First-principles data

| Crystal | Space group | Case | Functional | Remark | Result | measured |
|---|---|---|---|---|---|---|
| BiSb₃Te₆ | - | neutral vacant Sb site (site 2 of 3) in a sheet, simulation box of 20 atoms | DFT-HSE06 | doubtful: the moment doesn't fit the electron count, so bands are partly filled on this k-mesh | calculated largest gap near EF 0.817 eV; calculated ε(lowest unoccupied) − ε(highest occupied) 0.000 eV; net spin magnetization integrated over the cell 1.5 Bohr magnetons; maximum atom-resolved spin moment 0.225 Bohr magnetons | - |
| C₂SiSn | P6₃mc | Bi dopant on a Sn site, with 12.5% bismuth | PBE0 | - | calculated largest gap near EF 0.940 eV; calculated ε(lowest unoccupied) − ε(highest occupied) 0.000 eV | - |
| Al₇As₄Sb₃ | R3m | - | HSE06@PBE | - | calculated largest gap near EF 1.145 eV; calculated ε(lowest unoccupied) − ε(highest occupied) 1.145 eV | Al7As4Sb3 (alloy, F-43m): band gap 1.64 eV (film, photocurrent spectrum) |
| AlB3P4 | P-43m | - | DFT-HSE06 | - | calculated largest gap near EF 1.625 eV; calculated ε(lowest unoccupied) − ε(highest occupied) 1.625 eV | - |
| thorium titanate (ThTi₂O₆) | C2/c | neutral interstitial Th, simulation box of 36 atoms | HSEsol | - | calculated largest gap near EF 3.172 eV; calculated ε(lowest unoccupied) − ε(highest occupied) 1.159 eV | - |
| 3C-SiC | F-43m | Ga substituting for Si, 1 in 27 | HSE03 | - | calculated largest gap near EF 1.879 eV; calculated ε(lowest unoccupied) − ε(highest occupied) 0.000 eV | undoped SiC (3C, F-43m): band gap 2.2 eV (bulk) |
| InAl5As6 | P3m1 | neutral Al vacancy (site 3 of 5), 48-atom cell | DFT-PBEsol | doubtful: the moment doesn't fit the electron count, so bands are partly filled on this k-mesh | calculated largest gap near EF 0.837 eV; calculated ε(lowest unoccupied) − ε(highest occupied) 0.000 eV | - |
| Cd₂SSe | P4̄m2 | neutral vacant Se site (site 2 of 2), simulation box of 24 atoms | DFT-PBEsol | doubtful | calculated largest gap near EF 0.862 eV | - |